With PET-OMat-S (machine-learned potential), we obtain for CuCo2O4 in Fd-3m (+0.8% biaxial strain in the (001) plane) a strain energy of 0.635 meV atom⁻¹ and a ⟨σ_∥⟩ (tension positive) of 1.359 GPa.
With HSEsol, we obtain for an ultrathin sheet of InScSTe2 a calculated E_g^dir of 1.741 eV.
With DFT (r2SCAN), we obtain for beta-NiZn in Pm-3m a volume of 11.6 Å3/atom. In the lab, it shows a volume of 12.30 Å³/atom (diffraction).
With MACE-MPA-0 (machine-learned potential), we obtain for PdCd2Al in Pm (remark: without LO-TO splitting) an ω_max(Γ) of 272 cm⁻¹.
With hybrid DFT (HSE06), we obtain for an ultrathin sheet of HfSeTe a calculated E_g^dir of 1.376 eV.
With rev-vdW-DF2, we obtain for CdSn3S4 in P4mm (at 4 GPa) a volume of 21.1 Å3/atom.
Calculations on PdPtBr4 in Pc with DFT-PBEsol (remark: doubtful) yield an electron band mass of 0.72 mₑ.
Calculations on alpha-GeTe in R3m with DFT (LDA) yield a volume of 25.8 Å3/atom. Experiment gives GeTe (Fm-3m) a volume of 27.27 Å³/atom (diffraction).
With DFT-PBE, we obtain for Ca2AlTaO6 in P4/mmm a volume of 11.9 Å3/atom.
Calculations on TiSnS2Se2 in Cm (-3.6% uniaxial strain along [100]) with PET-OMat-S (machine-learned potential) yield a strain energy of 5.010 meV atom⁻¹ and a uniaxial stress σ (positive in tension) of -1.878 GPa.
Calculations on CdBeSeTe in P3m1 with MACE-MPA-0+D3(BJ) (machine-learned potential) yield a volume of 24.9 Å3/atom.
Calculations on fcc Al (at 1.5 GPa) with PET-OMat-S (machine-learned potential) yield a volume of 16.1 Å3/atom. When Al (Fm-3m) at ambient pressure is measured, the volume is 16.41 Å³/atom (diffraction).
Calculations on LiLu2ZnIn2 in P-6m2 with PET-OMat-S (machine-learned potential) yield a formation enthalpy of -0.34 eV atom⁻¹.
With MACE-MPA-0+D3(BJ) (machine-learned potential), we obtain for perovskite CdSnO3 a total-energy difference E − E_C2/m of -90.92 meV atom⁻¹.
Calculations on TlScTe2 in R-3m with DFT-PBE (remark: doubtful: the gap is so narrow that the bands may be crossed or inverted) yield a calculated VBM–CBM gap of 0.08 eV.
Calculations on Zn5SSe2Te2 in Imm2 (-2.4% uniaxial strain along [100], other dimensions held) with CHGNet 0.3.0 (machine-learned potential) yield a strain energy of 2.622 meV atom⁻¹ and a uniaxial stress σ (positive in tension) of -1.396 GPa.
Calculations on Cs2PbSnCl6 in P4/mmm with PET-MAD-S 1.6 (machine-learned potential) yield an elastic constant C44 of 5.59 GPa.
Calculations on NbVCN in Pmm2 (at 4 GPa) with DFT-PBE yield an a-axis length of 2.763 Å, a unit-cell parameter b of 2.903 Å, a c-axis length of 4.985 Å, a mass density of 7.057 g/cm³, a mean NN distance of 2.149 Å and an average distance from the Nb site to its 6 nearest neighbors of 2.195 Å.
Calculations on AgCo in P-6m2 with DFT-PBEsol yield a longitudinal sound speed in the polycrystalline material of 4.768 km s⁻¹, an isotropic aggregate V_S of 2.319 km s⁻¹ and a Debye temperature (elastic) of 323.7 K.
With DFT-PBE, we obtain for a sheet of HfTaSe4 an electron work function of 4.86 eV.
With SevenNet-l3i5 (machine-learned potential), we obtain for Sr5Cd4Al in P4/mmm a bulk modulus K of 24 GPa.
Calculations on Mg4SeTe3 in Cm with DFT-PBE yield a volume of 32.4 Å3/atom.
With DFT-PBE, we obtain for RbCuAlN2 in P-4m2 (+0.5% biaxial strain in the (001) plane) a volume of 17.3 Å3/atom.
With DFT-PBE, we obtain for zinc-blende AlN (+0.8% biaxial strain in the (001) plane) a lowest zone-centre optic mode frequency (negative when imaginary) of 623.9 cm⁻¹ and a mean clamped-ion dielectric constant of 4.676. Experimentally, unstrained AlN (zinc blende, F-43m) has an electronic permittivity of 4.2.
Calculations on YCr2SbO6 in C2/c with PBE+U yield a highest spin moment of any atom of 3.720 Bohr magnetons.
With DFT-PBEsol, we obtain for Sn3Ge3Si6N16 in P1 a volume of 12.4 Å3/atom.
Calculations on HfNbSi4 in Amm2 with PET-OMat-S (machine-learned potential) yield a formation enthalpy of -0.48 eV atom⁻¹.
Calculations on wurtzite AlSb (-2.4% biaxial strain in the (0001) plane) with DFT-PBE (remark: doubtful) yield an ε(0) of 12.8. Experiment gives unstrained AlSb (zincblende, F-43m) a static permittivity of 11.
Calculations on FePtNi6 in Pmm2 with EAM (force field) yield a G_VRH of 65.06 GPa, an isotropic Young's modulus in the Voigt–Reuss–Hill (VRH) scheme of 174.1 GPa, a ν (Hill average) of 0.338, a longitudinal sound speed in the polycrystalline material of 4.859 km s⁻¹, an isotropic aggregate V_S of 2.404 km s⁻¹ and a Debye temperature (elastic) of 359.9 K.
Calculations on Li4SrSe2I2 in P4/mmm with PBE0@PBE yield a calculated VBM–CBM gap of 3.86 eV.
With SCAN, we obtain for Li3AsO4 in Pmn21 (+1.2% uniaxial strain along [001]) an electron band mass of 0.60 mₑ.
With DFT-PBE, we obtain for RbWO3 in Pm-3m a volume of 12.7 Å3/atom.